First-principles data

We ran hybrid DFT (HSE06) on Mo2NiPt (Pmm2) and found that its mean atomic volume is 14 Å³ per atom.
When lutetium copper phosphide (LuCuP2) (P4/nmm, #129) is calculated with r2SCAN+SOC, the mean atomic volume is 16 Å³ per atom.
When InAl5P6 (C222) (-0.75% biaxial strain in the (001) plane) is calculated with PET-MAD-S 1.6+D3(BJ) (machine-learned potential), the mean atomic volume is 21 Å³ per atom.
We ran r2SCAN+D3(BJ) on Kr (Fm-3m, #225) and found that its mean atomic volume is 46 Å³ per atom.
When intermetallic PtCo4Ni3 (Pmm2, #25) is calculated with DFT (r2SCAN), the mean atomic volume is 11 Å³ per atom.
We ran HSE06+D3 on C14H10N4O4 (P-1, #2) (at 0.5 GPa) and found that its mean atomic volume is 10 Å³ per atom. Experimentally, C14H10N4O4 (P-1) at ambient pressure has a volume of 10.53 Å³/atom (298 K, diffraction).
We ran PET-OMAD-S (machine-learned potential) on intermetallic TaNbRh6 (P4/mmm, #123) (-1.5% biaxial strain in the (001) plane) and found that its mean atomic volume is 14 Å³ per atom.
When C14H10P2 (P2_1/c, #14) is calculated with PBEsol+D3, the mean atomic volume is 10 Å³ per atom.
We ran DFT-PBEsol on NiCu2Sn4 (R-3m) (-1.5% biaxial strain in the (0001) plane) and found that its mean atomic volume is 19 Å³ per atom.
We ran DFT-PBEsol on strontium cobalt rhenium oxide (Sr2CoReO6) (I4/m, #87) and found that its mean atomic volume is 12 Å³ per atom. Experimentally, Sr2CoReO6 (I4/m) has a volume of 12.30 Å³/atom (diffraction).
When bcc Nb (-3% uniaxial strain along [001]) is calculated with SevenNet-l3i5 (machine-learned potential), the mean atomic volume is 18 Å³ per atom. In the lab, unstrained Nb (Im-3m) shows a volume of 18.07 Å³/atom (diffraction).
When CuAsN2 (Fdd2) (I-4 order) is calculated with DFT-PBEsol, the mean atomic volume is 11 Å³ per atom.
When Zr3Pt2NiGe3 (P3m1) is calculated with hybrid DFT (HSE06), the mean atomic volume is 19 Å³ per atom.
We ran r2SCAN+D3(BJ) on C4Cl4S3 (P-1, #2) (+0.75% biaxial strain in the (001) plane) and found that its mean atomic volume is 21 Å³ per atom. As measured, unstrained C4Cl4S3 (P-1) has a volume of 21.18 Å³/atom (180 K, diffraction).
We ran revTPSS on silver copper bromide (Ag3CuBr8) (R-3m, #166) (at 2 GPa) and found that its mean atomic volume is 24 Å³ per atom.
When BeCdHg4Zn2Te8 (Cm, #8) (at 2 GPa) is calculated with PET-OMat-S (machine-learned potential), the mean atomic volume is 31 Å³ per atom.